GGA-PBEsol run on BiO6Sr2Ta in Amm2, +1% biaxial strain in the (010) plane finished: strain energy = 0.711 meV atom⁻¹, half-trace of the in-plane stress tensor (compression negative) = 0.868 GPa
r2SCAN meta-GGA run on O5TiW in Pm, -2% biaxial strain in the (001) plane finished: electron effective mass m* = 0.66 m_0
rSCAN run on Mo2SeTe3, sheet, +0.75% biaxial strain in its plane finished: N(E) within ~0.2 eV of E_F = 0.279 states/eV per atom
r2SCAN meta-GGA run on Au2InSb3 in Imm2 finished: calculated density = 8.627 g/cm³, mean nearest-neighbor separation = 2.710 Å, unit-cell edge length a = 4.306 Å, b-axis lattice constant = 9.837 Å, c-axis lattice parameter = 7.944 Å, average Au-site bond length (4 nearest neighbors) = 2.723 Å
r2SCAN meta-GGA run on L10 NiFe in P4/mmm, +1% biaxial strain in the (001) plane finished: net magnetization = 1.8 μB per atom; vs measured: unstrained Fe0.5Ni0.5 (alloy, Fm-3m): saturation moment per atom 1.65 μB (magnetisation)
GGA-PBEsol run on PtNiSi in I-4m2 (remark: doubtful) finished: c-axis lattice parameter = 5.473 Å
PET-OMat-S (machine-learned potential) run on AsMn2O6Sb in R3m, +3% biaxial strain in the (0001) plane finished: strain energy = 14.61 meV atom⁻¹, half-trace of the in-plane stress tensor (compression negative) = 5.432 GPa
GGA-PBEsol run on BaSrTi2O6 in P4/mmm, +3% uniaxial strain along [001] finished: V/N = 12 Å³ per atom
r2SCAN meta-GGA run on IrO2 in P42/mnm, +2% uniaxial strain along [001] finished: unit-cell edge length a = 4.459 Å, c-axis lattice parameter = 3.225 Å, calculated density = 11.61 g/cm³, mean nearest-neighbor separation = 1.958 Å, shortest center-to-vertex distance in the Ir coordination polyhedron = 1.958 Å, maximum first-shell bond length around iridium = 2.007 Å; vs measured: unstrained IrO2 (rutile, P42/mnm): a = 4.49, c = 3.14 Å; unstrained IrO2 (tetragonal, P42/mnm): density 11.7 g/cm³ (298 K)
PET-OMat-S+D3(BJ) (machine-learned potential) run on BaCl2 in P-3m1 finished: arithmetic mean of the Voigt and Reuss shear moduli = 16.43 GPa, Young's modulus E in the Hill approximation = 36.72 GPa, ΔE (vs. P-62m phase) = 136.7 meV atom⁻¹, Hill-averaged Poisson ratio = 0.118
HSE06@PBE run on La2Se2HI in Pmm2 finished: theoretical electronic band gap = 0.9 eV
GGA-PBE run on O4RuW in Cmmm, -2.25% biaxial strain in the (100) plane, other dimensions held finished: theoretical electronic band gap = 0.0 eV
optB86b-vdW run on AsCuH4 in Cmmm, at 4 GPa finished: theoretical electronic band gap = 0.0 eV
MACE-MPA-0 (machine-learned potential) run on BaO6PbZr2 in I-42m finished: V/N = 15 Å³ per atom
LAK run on InPd in P-6m2 finished: V/N = 20 Å³ per atom
PET-OMat-S (machine-learned potential) run on Hg2S2SeTeZn2 in Pm, -1.5% biaxial strain in the (001) plane finished: V/N = 26 Å³ per atom
GGA-PBE run on Co3Pd in R-3m, -0.75% biaxial strain in the (0001) plane finished: theoretical electronic band gap = 0.0 eV
revPBE+D3(BJ) run on NaInO2 in R-3m, +1% uniaxial strain along [11-20] finished: electron effective mass m* = 0.29 m_0
PET-MAD-S 1.6 (machine-learned potential) run on Ge7La3 in Cmmm finished: lowest zone-center optical phonon frequency (negative if imaginary) = -91.92 cm⁻¹
r2SCAN+D3(BJ) run on Mo3NbSe8 in Pmm2 finished: V/N = 21 Å³ per atom
WC run on Hg in P6/mmm (remark: doubtful) finished: N(E) within ~0.2 eV of E_F = 0.183 states/eV per atom
r2SCAN meta-GGA run on GeSi11 in Cm, -0.8% biaxial strain in the (001) plane finished: unit-cell edge length a = 14.23 Å, b-axis lattice constant = 3.814 Å, c-axis lattice parameter = 9.238 Å, calculated density = 2.630 g/cm³, mean nearest-neighbor separation = 2.344 Å, shortest center-to-vertex distance in the Si coordination polyhedron = 2.336 Å
r2SCAN+D4 run on B7GaN8 in Imm2, at 1.5 GPa finished: V/N = 9 Å³ per atom
PET-MAD-S 1.6 (machine-learned potential) run on Br2ClRb in P4/mmm (remark: without LO-TO splitting) finished: highest phonon wavenumber at q = 0 (without LO–TO splitting) = 266 cm⁻¹